Task: estimate the PBE+D3(BJ) result for MoTaS₃Se in P3m1, no. 156.
Answer: density 6.703 g/cm³, mean distance to the nearest neighbour 2.456 Å, lattice constant a 3.257 Å, lattice constant c 12.19 Å and mean distance from the Ta site to its 6 nearest neighbours 2.510 Å

Q: What does PBE+U give for MnInZn₃O₆ in Cm, no. 8?
A: The lattice constant a is 5.832 Å, the lattice constant b is 3.396 Å, the lattice constant c is 13.90 Å and the β of the conventional cell is 98.00 °.

Task: estimate the PBE+D3(BJ) result for YAuS₂ in P3m1, no. 156.
Answer: formation energy -1.1 eV/atom

Q: What does DFT-PBEsol give for NbTaO₄ in Cmmm, no. 65 (at 6 GPa)?
A: The volume is 11 Å³/atom.

Task: estimate the GFN1-xTB (tight binding) result for W2SSe3 in Pmn21 (-0.75% biaxial strain in the (001) plane).
Answer: hole mass (harmonic mean over directions) 0.781 m_e, energy relative to the unstrained cell 1.355 meV/atom and mean in-plane stress, positive in tension -1.612 GPa

Task: estimate the PET-MAD-S 1.6 (machine-learned potential) result for 2H-SiGe.
Answer: shear modulus (Hill average) 49.00 GPa, Young's modulus (Hill average) 122.1 GPa, energy relative to the P-6m2 structure 4.05 meV/atom, Poisson's ratio (Hill average) 0.246, Vickers hardness (empirical estimate) 7.400 GPa and longitudinal speed of sound in a polycrystal 6.104 km/s

Task: estimate the DFT-PBE result for Co₄Mn₃ in R3̄m, no. 166.
Answer: density of states within about 0.2 eV of the Fermi level 1.556 states/eV per atom

Q: What does DFT-PBEsol give for zinc-blende indium arsenide in F4̄3m, no. 216 (-3% biaxial strain in the (001) plane)?
A: The energy relative to the unstrained cell is 12.32 meV/atom and the mean in-plane stress, positive in tension is -2.425 GPa.

Task: estimate the MACE-MPA-0 (machine-learned potential) result for Si₇C₄Ge₃ in Imm2, no. 44 (-1.5% biaxial strain in the (001) plane) (remark: doubtful: it relaxed to a cell whose proportions differ from the given one's by over 8%).
Answer: energy relative to the unstrained cell 2.967 meV/atom and mean in-plane stress, positive in tension -2.242 GPa

Task: estimate the DFT-PBEsol result for NbVO₄ in Cmmm, no. 65 (+2.4% biaxial strain in the (001) plane).
Answer: density of states within about 0.2 eV of the Fermi level 0.519 states/eV per atom, spin polarisation near the Fermi level 78.39 %, largest spin moment on one atom 1.432 μB, energy relative to the unstrained cell 13.64 meV/atom and mean in-plane stress, positive in tension 8.707 GPa

Q: What does DFT (LDA) give for tetragonal perovskite BTO (-4.5% uniaxial strain along [001]) (remark: doubtful)?
A: The hole mass (harmonic mean over directions) is 1.157 m_e.

Measurements on SrO (Fm-3m) find a volume of 17.01 Å³/atom (diffraction).
Q: What does DFT-PBEsol give for NaCl-type strontium oxide?
A: The volume is 17 Å³/atom.

Q: What does PET-OMat-S (machine-learned potential) give for vacancy-ordered double perovskite rubidium hexabromoplatinate?
A: The volume is 34 Å³/atom.

Task: estimate the DFT-PBEsol result for Al₂GaInN₄ in Cm, no. 8.
Answer: calculated smallest direct gap 1.546 eV

Q: What does DFT (LDA) give for NiTi₃Si₄ in Pmm2, no. 25 (at 8 GPa)?
A: The density of states within about 0.2 eV of the Fermi level is 0.564 states/eV per atom.

Task: estimate the DFT-PBEsol result for Heusler SnCo₂Ti in Fm3̄m, no. 225 (at 3 GPa) (remark: doubtful: the average over energy may be far from the value at the Fermi level itself, and can even change the other way).
Answer: spin polarisation near the Fermi level 50.07 %

Task: estimate the MACE-MPA-0 (machine-learned potential) result for Fe₂ZnSe₄ in Fd3̄m, no. 227.
Answer: longitudinal speed of sound in a polycrystal 4.042 km/s, transverse speed of sound in a polycrystal 2.225 km/s and elastic Debye temperature 276.0 K

Q: What does DFT-r2SCAN give for Ti4Ir7Co in C2/m (at 10 GPa)?
A: The density of states within about 0.4 eV of the Fermi level is 1.129 states/eV per atom.

Task: estimate the DFT-PBEsol result for In₅PAs₂Sb₂ in Cm, no. 8 (-1.2% biaxial strain in the (010) plane).
Answer: longest distance from As to its first shell of neighbours 2.655 Å and strain normal to the (010) plane 0.869 %

Task: estimate the RPBE result for a sheet of CaCdCl4 (-3% uniaxial strain in its plane, at right angles to a shortest lattice vector).
Answer: energy relative to the unstrained cell 3.437 meV/atom and uniaxial stress, positive in tension -0.655 N/m

Q: What does mBJ give for SnTi₂SrBa₂O₉ in Cmmm, no. 65 (remark: doubtful)?
A: The hole mass (harmonic mean over directions) is 1.540 m_e.

Q: What does DFT-PBE give for GaSc₄N₅ in R3̄m, no. 166 (remark: doubtful: it includes the strain energy of another functional's geometry)?
A: The formation energy is -1.6 eV/atom.

When ZnS (F-43m) is measured, the formation enthalpy is -206.1 kJ/mol, or -1.068 eV/atom.
Q: What does DFT-PBEsol give for wurtzite zinc sulphide (started as wurtzite) (remark: doubtful: it includes the strain energy of another functional's geometry)?
A: The formation energy is -0.8 eV/atom.

Task: estimate the PET-OMat-S+D3(BJ) (machine-learned potential) result for Cd₂SeTe in R3m, no. 160 (+1.2% biaxial strain in the (0001) plane).
Answer: energy relative to the unstrained cell 2.032 meV/atom and mean in-plane stress, positive in tension 0.867 GPa